LiAuO (space group Fddd) | PBE+D3(BJ) | CBM effective mass: 0.11 m₀
Li2VInO4 (space group P2/m) | PBE | magnetic moment per atom: 0.25 μB/atom
ordered Co2Si0.75Ge0.25 (space group Pm), biaxially strained by +1.5% in the (001) plane | r2SCAN | magnetic moment per atom: 0.55 μB/atom
ordered Ta0.625Nb0.375C (space group R-3m) | PBEsol | lattice parameter a: 3.142 Å | c-axis length: 61.58 Å | density: 12.11 g cm⁻³ | mean nearest-neighbour distance: 2.216 Å
YSc2Ga2N5 (space group Imm2) | PET-MAD-S 1.6+D3(BJ) (machine-learned potential) | formation energy from the elements: -1.33 eV per atom
HfReS2Se2 (space group P-6m2) | PBE | electronic DOS in a window of about ±0.2 eV centered on the Fermi energy: 0.425 states/eV per atom
ordered HgSe0.25Te0.75 (space group R3m), +0.5% [0001] uniaxial strain | MACE-MPA-0+D3(BJ) (machine-learned potential) | V/N: 34.1 A^3/atom
KCu2NbSe4 (space group Ama2), -0.8% biaxial strain in the (001) plane | MACE-MPA-0 (machine-learned potential) | V/N: 27.2 A^3/atom [lab value: unstrained KCu2NbSe4 (Ama2): volume 25.42 Å³/atom (diffraction)]